{"compound": "rhombohedral BiLiO₆Pb₂", "space_group": "R3, rhombohedral", "method": "PBEsol", "unit-cell parameter a [Å]": 5.761, "c-axis length [Å]": 14.58, "density [g/cm^3]": 8.636, "average nearest-neighbor distance ⟨dNN⟩ [Å]": 2.174, "minimum first-shell coordination distance d_min of O [Å]": 2.141, "longest O bond length in the first coordination shell [Å]": 2.390}
{"compound": "In2Ga3AlN6", "space_group": "P3m1", "method": "r²SCAN", "lowest zone-center optical phonon frequency (negative if imaginary) [1/cm]": 57.49}
{"compound": "rhombohedral BiSbTe₃", "space_group": "R3m, rhombohedral", "system": "at 4.5 GPa", "method": "PET-OMat-S+D3(BJ) (machine-learned potential)", "atomic volume [Å^3/atom]": 29.7}
{"compound": "rhombohedral Fe₂O₃", "space_group": "R3̄c, rhombohedral", "system": "-3% biaxial strain in the (0001) plane", "method": "PET-OMat-S (machine-learned potential)", "strain energy Es [meV atom⁻¹]": 21.05, "average in-plane stress (σxx + σyy)/2 (tensile > 0) [GPa]": -10.91}
{"compound": "T2-Al₂C₂Mg", "space_group": "P3̄m1, trigonal", "system": "-0.8% biaxial strain in the (11-20) plane", "method": "PBEsol", "out-of-plane strain ε⊥ for the (112̄0) orientation [%]": 0.342}
{"compound": "hexagonal MoN₂Nb", "space_group": "P6̄m2, hexagonal", "system": "+3.38% shear strain between [0001] and [11-20]", "method": "r²SCAN", "computed energy gap [eV]": 0.00}
{"compound": "rhombohedral NSr₂", "space_group": "R3̄m, rhombohedral", "method": "PBE", "density of electronic states g(E) within roughly 0.2 eV on either side of the Fermi level [states/eV per atom]": 0.332, "average Fermi velocity [10⁵ m/s]": 4.560, "ħω_p (directional average) [eV]": 2.489, "bare in-plane plasma frequency ωp,ab [eV]": 2.954, "intraband plasma energy for polarisation parallel to the c axis [eV]": 1.061, "direction-averaged ρλ [10⁻¹⁶ Ω m²]": 36.73}
{"compound": "rhombohedral Al₂GaInO₆", "space_group": "R3, rhombohedral", "method": "PBEsol", "stiffness matrix element C33 [GPa]": 333.5, "stiffness matrix element C44 [GPa]": 91.17, "Voigt-Reuss-Hill Poisson ratio ν_VRH": 0.293, "polycrystalline longitudinal sound velocity [km s⁻¹]": 7.819, "polycrystalline shear wave velocity [km s⁻¹]": 4.234, "Debye temperature ΘD from the average sound velocity [K]": 656.8}
{"compound": "Janus SSeSn", "system": "+0.8% biaxial strain in the (0001) plane", "method": "HSE06@PBE", "computed energy gap [eV]": 1.38, "lab value": "SSeSn (alloy, P-3m1): band gap = 1.59 eV (nanostructure, diffuse reflectance)"}
{"compound": "orthorhombic InNi₂Sb", "space_group": "Pmn2₁, orthorhombic", "method": "r²SCAN", "computed energy gap [eV]": 0.00}
{"compound": "CdSnO2", "space_group": "P4/nmm", "method": "SCAN", "remark": "doubtful: it includes the strain energy of another functional's geometry", "E_form [eV per atom]": -1.14}
{"compound": "trigonal Ba₂Fe₃LaO₉", "space_group": "P3̄m1, trigonal", "system": "-1% uniaxial strain along [11-20]", "method": "LDA", "mean transverse strain ε_trans [%]": 0.256}